Crystal	Symmetry	Method	Result	measured
LiAg₂Se₂	P-3m1, No. 164	DFT (r2SCAN)	volume 20.9 Å³ per atom	-
CoOF	Pmn21	r2SCAN+U	net moment 0.00 μB per atom	-
KCr₂OF₅	P4/mmm, No. 123	PBE+U	energy of formation -2.84 eV per atom	-
Li₃AuO₃	P4₂/mnm, No. 136	DFT (r2SCAN)	volume 10.6 Å³ per atom	volume 10.60 Å³/atom (diffraction)
Rb2CrBr4	I4/mmm	r2SCAN+U	volume 38.5 Å³ per atom	-
Bi2CuO4	Pnnm	DFT (r2SCAN)	largest atomic moment 0.62 μB; magnetisation 0.00 T; lead of parallel spins over the best other order -8 meV per magnetic atom	Bi2CuO4 (P4/ncc): ordered moment 0.93 μB (for Cu, 1.5 K, neutron powder diffraction)
ScMnNi₄	P6₃mc, No. 186	DFT (r2SCAN)	largest atomic moment 4.01 μB; magnetisation 0.88 T; size of the spin polarisation at Fermi level 56 %; lead of parallel spins over the best other order 14 meV per magnetic atom	-
YSc₂S₄	Cmcm, No. 63	r2SCAN+rVV10	density 3.63 g/cm³; cohesive energy 5.88 eV/atom; states at Fermi level 0.40 per eV per atom	-
Mg₂TcO₄	Imm2, No. 44	DFT (r2SCAN)	largest atomic moment 1.37 μB; magnetisation 0.00 T; lead of parallel spins over the best other order -213 meV per magnetic atom	-
NaMnWCl₆	R3, No. 146	r2SCAN+U	density 3.64 g/cm³; energy above competing phases 44 meV/atom	-
PbI2	I4/mcm	DFT (PBE)	density 6.55 g/cm³; energy above competing phases 183 meV/atom; cohesive energy 2.35 eV/atom	PbI2 (2H, P-3m1): density 6.16 g/cm³; PbI2 (P-3m1): cohesive energy 140.5 kcal/mol (298 K)
Ti2MoSbTe6	P-3m1	DFT-LDA	density 7.23 g/cm³; states at Fermi level 0.39 per eV per atom	-